Computed values

formula & symmetry & system & functional & remark & result & lab value \\
\hline
B2 RuTi & #221 & - & HSE06+D3 & - & formation enthalpy -1.04 eV/atom & formation enthalpy -154 kJ/mol (by calorimetry) \\
Tl2BiP2S7 & C2/c & - & LDA & - & mean atomic volume 23.7 Å³ per atom & volume 25.30 Å³/atom (175 K, diffraction) \\
O8Te3Zr & #206 & on the r2SCAN+D4 structure & r2SCAN & - & clamped-ion dielectric permittivity ε(∞) 4.45 & - \\
L12 ScAl3 & Pm-3m & - & MS2 & - & elastic constant C33 193 GPa; elastic constant C44 69.8 GPa; elastic constant C66 69.8 GPa & - \\
BaHgS2 & #26 & on the r2SCAN+rVV10 structure & B3LYP & - & calculated minimum vertical gap between the valence and conduction bands 2.36 eV & - \\
orthorhombic SiSe2 & Ibam & - & BLYP & it relaxed far from the starting structure & calculated VBM–CBM gap 2.39 eV & SiSe2 (phase not stated): band gap 2.4 eV \\
CsCl-type TmCd & Pm-3m & - & r²SCAN+D4 & - & elastic constant C33 90.5 GPa; elastic constant C44 52.9 GPa; elastic constant C66 52.9 GPa & - \\
fluorite-type H2Y & - & - & r²SCAN0 & - & length of lattice vector a 5.192 Å & a = 5.201 Å (295 K, X-ray diffraction) \\
macedonite (O3PbTi) & - & - & r²SCAN+rVV10 & - & mean atomic volume 12.6 Å³ per atom & volume 12.62 Å³/atom (298 K, diffraction) \\
orthorhombic Ru2Si3 & - & - & PET-MAD (a learned potential that was trained on r²SCAN), at its own relaxed structure and not DFT's & - & formation enthalpy -0.62 eV/atom & - \\
Se5Th2 & #60 & on the r2SCAN structure & DD-r²SCANH with spin-orbit coupling & - & calculated minimum vertical gap between the valence and conduction bands 1.28 eV & - \\
diamond (C) & - & - & BLYP & of the electrons alone, at long wavelengths & real part of the refractive index 2.40; optical anisotropy Δn 0.000 & refractive index 2.418 (at 589 nm); C (graphite, P63/mmc): size of the birefringence 0.5 (single crystal) \\
CaFeO6Si2 & #15 & - & B3LYP & - & elastic constant C33 252 GPa; elastic constant C44 66.0 GPa; elastic constant C66 8.3 GPa & - \\
xenotime YPO4 & I41/amd & - & vdW-DF-cx & - & length of lattice vector a 6.896 Å; lattice constant c 6.025 Å & a = 6.88 Å (H0_3 type) \\
rock-salt RbH & Fm-3m & - & MACE-MPA-0 (a learned potential that was trained on PBE), at its own relaxed structure and not DFT's & - & formation enthalpy -0.15 eV/atom & formation enthalpy -52.3 kJ/mol (powder, tabulated standard enthalpy of formation) \\
tetragonal Si3Ta5 & - & - & BEEF-vdW, with its ensemble's spread & - & formation enthalpy -0.61 eV/atom & formation enthalpy -335 kJ/mol, or -0.434 eV/atom (298 K) \\